First-principles data

Within r2SCAN, YCoSn (space group Pnma) is found to have an E_form of -0.5 eV atom⁻¹.

Within r2SCAN, a KTaO2F(0001) slab (space group P3_121) (remark: perhaps lowered by a distortion) is found to have a surface energy of 0.8 J/m2.

Ni2Ga3Ge (space group Pnma) was studied in r2SCAN, for the best-conducting or the mean polarisation (remark: above a zero of ε1 at 2.08 eV that is too damped to count), where its energy of the lowest-lying plasmon mode for the most conducting or the mean polarization equals 16.19 eV.

The (110) surface of ScMnCo4Al2 (space group I41/amd) was studied in r2SCAN, where its surface energy equals 2.2 J/m2.

Within r2SCAN+rVV10, a Ba2SnSbO6(103) slab (space group I4/mmm) is found to have a surface energy of 1.1 J/m2.

Al4SnGeTe2 (space group I-42m) was studied in r2SCAN+rVV10, where its shear modulus G equals 30 GPa and its Young's modulus E equals 76 GPa.

a Sc3TaO7(203) slab (space group C2/m) was studied in r2SCAN, where its surface energy equals 1.0 J/m2.

Y2CS (space group R-3m) (wavelength: 850, thickness: 600, diameter: 5, bias: 1.2, gap: HSE06, bands: hse06) was studied in a photodiode's simulation (drift-diffusion, with HSE06's gap and carriers and r2SCAN's spectrum), where its photodiode 3 dB bandwidth equals 55.50 GHz, its photodiode quantum efficiency (QE) at 850 nm equals 100 %, its η × f_3dB equals 55.50 GHz and its J_sat equals 19668.0 A/cm².

ZrCuSiAs (space group P4/nmm) was studied in r2SCAN, where its magnetization M equals 0.0 μB/atom.

Within r2SCANh, TiSnO3 (space group R3m) is found to have a computed bandgap energy of 2.5 eV. Experiment gives TiSnO3 (R-3) a band gap of 1.82 eV (powder, diffuse reflectance).

Within a transistor's simulation (drift-diffusion, with an input set by hand), Pb2Se5 (space group C2) (carriers: electrons, level: amset-hse06, length: 12, thickness: 3, oxide: 0.7, gates: 2, supply: 0.6, off: -8, permittivity: 27) (remark: with a chosen input) is found to have a nFET on-current I_on of 883 μA/μm, a subthreshold swing (SS) of the n-channel transistor of 68 mV per decade and an n-MOSFET drain-induced barrier lowering of 50 mV/V.

NiIn2O4 (space group P4122) was studied in r2SCANh, where its computed direct gap E_g^dir equals 1.78 eV, its crystal density equals 6.80 g/cm³ and its energy relative to the most stable decomposition products equals 39 meV/atom.

Within r2SCAN, NaZn2ScO4 (space group R-3m) is found to have a shear modulus G of 60 GPa and a Young's modulus E of 155 GPa.

LiPd3Ge2O6 (space group C2/m) was studied in r2SCAN, where its transparency bandwidth above the lowest plasmon energy equals 0.00 eV, its bandwidth of hyperbolic dispersion equals 0.86 eV, its chroma equals 3, its L* value equals 61, its a* equals 3 and its colour coordinate b* equals -1.

Within at 0 K, r2SCAN+rVV10, In2Se5 (space group C2) is found to have a largest component of the clamped Pockels tensor of 16.19 pm/V, a highest clamped EO figure of merit n³r of 392.5 pm/V and a clamped n³r/ε in the optimal direction (ε parallel to the applied field) of 22.99 pm/V.

Within r2SCAN, the (103) surface of MgGa2GeN4 (space group I-4) (remark: may be polar) is found to have a surface energy of 2.4 J/m2.

ScTiCoNiAs2 (space group R3m) was studied in r2SCAN, where its bulk modulus B_0 equals 149 GPa.

CoGaAs (space group F-43m) was studied in r2SCAN, where its mean atomic volume equals 15 Å³/atom.

Within r2SCAN, GaTaMoO6 (space group P4_2nm) is found to have a crystal density of 7.52 g/cm³, an energy relative to the most stable decomposition products of 109 meV/atom and an E_coh of 6.10 eV atom⁻¹.

Within r2SCANh, Tl6TeO12 (space group R-3) is found to have a mean atomic volume of 13 Å³/atom. Measurements on it find a volume of 13.32 Å³/atom (diffraction).

Within Ziman's formula (on r2SCAN's electron-phonon coupling, with PBEsol's spin-orbit correction), Hf2ZrB2C2 (space group R3m) (spin-orbit: if heavy) is found to have a temperature coefficient of the phonon-limited resistivity at room temperature of 0.507 % per K.

Within r2SCAN, Ag2MgSiTe4 (space group Pmn21) is found to have a shear modulus G of 14 GPa and a Young's modulus E of 38 GPa.

Within r2SCAN, ScOs2Ga (space group Fm-3m) is found to have a shear modulus G of 74 GPa and a Young's modulus E of 199 GPa.

Within optB86b-vdW, GeS2F12 (space group Pnnm) is found to have a crystal density of 2.86 g/cm³ and an energy relative to the most stable decomposition products of -50 meV/atom.

Within r2SCAN+rVV10, a Mo2CCl2(0001) slab (space group P-3m1) is found to have a surface energy of 0.2 J/m2.

LiDy2NbO6 (space group R3) was studied in r2SCAN, where its crystal density equals 6.79 g/cm³ and its energy relative to the most stable decomposition products equals 73 meV/atom.

a CrAlSi(001) slab (space group I4mm) was studied in r2SCAN, where its surface energy equals 1.6 J/m2.

Within r2SCAN, Hf4O5N2 (space group I4cm) (temperature: 300) is found to have a κ_L along the highest-κ direction at room temperature (r2SCAN, BTE) of 6.97 W/m·K, an average lattice thermal conductivity κ_L at room temperature without isotope scattering (Boltzmann transport equation, r2SCAN) of 6.82 W/m·K, a four-phonon contribution to the total scattering rate of heat-carrying phonons at room temperature (BTE, r2SCAN) of 4.8 %, a Λ at κ_cum/κ_L = 0.5 (r2SCAN phonon BTE, 300 K) of 108.9 nm, a κ_ph,a (300 K, r2SCAN BTE) of 6.72 W/m·K and a phonon thermal conductivity along b at room temperature from r²SCAN Boltzmann transport calculations of 6.72 W/m·K.

a Sr3Ge2N2(20-1) slab (space group P2_1/m) was studied in r2SCAN+rVV10, where its surface energy equals 0.8 J/m2.

Within linear response in r2SCAN, Li2Ta3S6 (space group P6_3/mcm) is found to have a λ_ep of 0.43.

Within a learned potential, on a structure that the potential relaxed and DFT didn't, Cs4Ti3Te8 (space group R-3m) is found to have a mean atomic volume of the structure optimised with a machine-learned potential and not with DFT of 33.69 Å³/atom, a ΔE_f with both energy and relaxation from an ML potential instead of DFT of -0.868 eV atom⁻¹ and a MLIP energy above competing phases (MLIP-relaxed structure, no DFT relaxation) of 158 meV/atom.

Within r2SCAN, LiWN2 (space group P63/mmc) is found to have a crystal density of 9.46 g/cm³, an energy relative to the most stable decomposition products of 108 meV/atom, an E_coh of 5.47 eV atom⁻¹ and an electronic DOS g(E_F) of 0.44 per eV per atom.